First-principles data

formula & space group & system & method & remark & calculated smallest direct band-gap energy E$_{g}$,dir [eV] & lab value \\
\hline
Ba$_{3}$V$_{4}$O$_{13}$ & C2/c, no. 15 & - & r²SCAN+D4 & - & 3.44 & - \\
ZnBr2 & I41/acd & - & PBE0 & it relaxed far from the starting structure & 5.58 & - \\
black orthorhombic cesium lead iodide & - & on the r2SCAN+rVV10 structure & PBEsol-1/2 & - & 3.02 & - \\
spinel cadmium chromite & Fd$\bar{3}$m, no. 227 & - & AM05 & - & 1.28 & - \\
stephanite (Ag$_{5}$SbS$_{4}$) & - & - & HSE06+D3 & - & 1.51 & band gap 1.6 eV (stephanite) \\
rock-salt rubidium fluoride & Fm$\bar{3}$m, no. 225 & on the r2SCAN structure & CAM-B3LYP & - & 10.89 & band gap 10.3 eV (rock salt, mostly low-temperature values) \\
AgCd$_{2}$GaS$_{4}$ & Pmn2$_{1}$, no. 31 & on the r2SCAN structure & CAM-B3LYP & - & 4.85 & band gap 2.28 eV (single crystal, 297 K, optical absorption edge) \\
ceria (CeO$_{2}$) & Fm$\bar{3}$m, no. 225 & - & r²SCAN0 & - & 4.83 & smallest direct gap 3.27 eV (cubic fluorite, powder, UV-vis absorption) \\